First-principles data

Measurements on unstrained ZrTiO4 (alloy, Pbcn) find a band gap of 3.65 eV (diffuse reflectance at room temperature). We ran HSE06 on ZrTiO4 (I-4m2) (-1% biaxial strain in the (001) plane) and found that its calculated band gap is 3.94 eV. When Ti<sub>2</sub>W<sub>2</sub>AlC<sub>3</sub> (#156) (+1% (0001) biaxial strain) is calculated with SCAN, the calculated band gap is 0.00 eV. We ran PBEsol on Zr<sub>6</sub>CP<sub>5</sub> (#12) and found that its calculated band gap is 0.00 eV. We ran PBE on ScMn6Sn6 (P6/mmm) (spins ferromagnetic) and found that its calculated band gap is 0.00 eV. When Sn<sub>2</sub>Ge<sub>3</sub>Pb<sub>7</sub> (#156) is calculated with r²SCAN, the calculated band gap is 0.00 eV. When CoFe (phase not stated) is measured, the band gap is 0 eV (metallic, no gap). When CoFe (#227) is calculated with r²SCAN, the calculated band gap is 0.00 eV. We ran PBE on RuNiAl<sub>3</sub> (#107) (+2% (110) biaxial strain, out-of-plane dimension fixed) and found that its calculated band gap is 0.00 eV. We ran HSE06 on Sc<sub>2</sub>GaN<sub>3</sub> (#71) (at the lattice parameters of Sc<sub>2</sub>InN<sub>3</sub>) and found that its calculated band gap is 2.01 eV. We ran LDA on MgGeSb<sub>2</sub> (#160) and found that its calculated band gap is 0.00 eV. When LiAgCl2 (R-3m) is calculated with GW (G0W0 from PBEsol), the calculated band gap is 4.36 eV. We ran HSEsol on a 2D form of P<sub>2</sub>Se<sub>3</sub> (+2% in-plane uniaxial strain perpendicular to the shortest lattice vector, other dimensions fixed) and found that its calculated band gap is 2.67 eV. When GaB<sub>3</sub>N<sub>2</sub>As<sub>2</sub> (#25) (P = 4 GPa) is calculated with optB88-vdW, the calculated band gap is 0.30 eV. When TiVC2 (R-3m) (+2% biaxial strain in the (11-20) plane, other dimensions held) is calculated with r²SCAN, the calculated band gap is 0.00 eV. Experiment gives unstrained BaTiO3 (tetragonal, P4mm) a band gap of 3.2 eV. When BaTiO<sub>3</sub> (#38) (+0.5% (001) biaxial strain) is calculated with PBE+U, the calculated band gap is 2.70 eV. We ran SCAN on In<sub>2</sub>TeO (#46) and found that its calculated band gap is 0.89 eV. When H<sub>2</sub>YGaO<sub>4</sub> (#6) (-1% (001) biaxial strain) is calculated with HSEsol, the calculated band gap is 4.82 eV. We ran PBEsol on NaBi<sub>3</sub> (#221) and found that its calculated band gap is 0.00 eV. In experiments on BN (zinc blende, F-43m) at ambient pressure, the band gap is 6.2 eV (soft x-ray emission spectroscopy). We ran PBE0 on BN (#216) (P = 4.5 GPa) and found that its calculated band gap is 6.57 eV. When YCr<sub>5</sub>Fe<sub>7</sub> (#44) (+2% (001) biaxial strain) is calculated with PBE (remark: doubtful), the calculated band gap is 0.00 eV. When Ag6GaSb (Pmm2) (-0.75% uniaxial strain along [100]) is calculated with optB88-vdW, the calculated band gap is 0.00 eV. We ran LDA on BaAl2ZrO6 (P21/m) and found that its calculated band gap is 2.20 eV. We ran optB88-vdW on HfSnO4 (Cmmm) (+2.4% uniaxial strain along [100], other dimensions held) and found that its calculated band gap is 1.90 eV. Measurements on GeTe (distorted rock salt, R3m) at ambient pressure find a band gap of 0.6 eV. We ran optB88-vdW on alpha-GeTe (#160) (P = 2 GPa) and found that its calculated band gap is 0.54 eV. As measured, Ga0.75Al0.25As (alloy, F-43m) has a band gap of 1.81 eV (film, 300 K, direct, reflectivity). When Ga3AlAs4 (I-42m) is calculated with HSE06@PBE, the calculated band gap is 1.49 eV. Measurements on Mo6TlS8 (R-3) find a band gap of 0 eV (Mo6PbS8 type, a metal, no gap). We ran PBE on Chevrel-phase Mo<sub>6</sub>TlS<sub>8</sub> and found that its calculated band gap is 0.00 eV. When LiNi<sub>3</sub>Cu<sub>3</sub>Ge (#38) is calculated with r²SCAN, the calculated band gap is 0.00 eV. We ran HSE06 on Ge<sub>2</sub>SiN<sub>4</sub> (#6) (uniaxial strain ∥ [010]: -1%) and found that its calculated band gap is 4.78 eV. Experimentally, HfTiO4 (orthorhombic, Pbcn) has an optical gap of 3.42 eV (film, annealed, indirect allowed transition, XPS Hf:Ti 0.38:0.62, optical absorption). We ran r²SCAN on HfTiO<sub>4</sub> (#115) (P = 6 GPa) and found that its calculated band gap is 2.85 eV. As measured, Si0.5Ge0.5 (alloy, amorphous) has an optical gap of 1.43 eV (film, hydrogenated a-Si,Ge:H, about 50 at.% Ge, magnetron sputtered, Tauc plot). We ran PBE on SiGe (#166) (uniaxial strain ∥ [11-20]: +1%) and found that its calculated band gap is 0.28 eV. When B<sub>2</sub>NAs (#12) is calculated with r²SCAN, the calculated band gap is 0.00 eV. We ran r²SCAN on PbCaZr2O6 (Cmmm) and found that its calculated band gap is 3.40 eV. In experiments on La2O3 (P-3m1), the band gap is 6.0 eV (approximate). We ran GW (G0W0 from PBE) on hexagonal La<sub>2</sub>O<sub>3</sub> and found that its calculated band gap is 5.67 eV.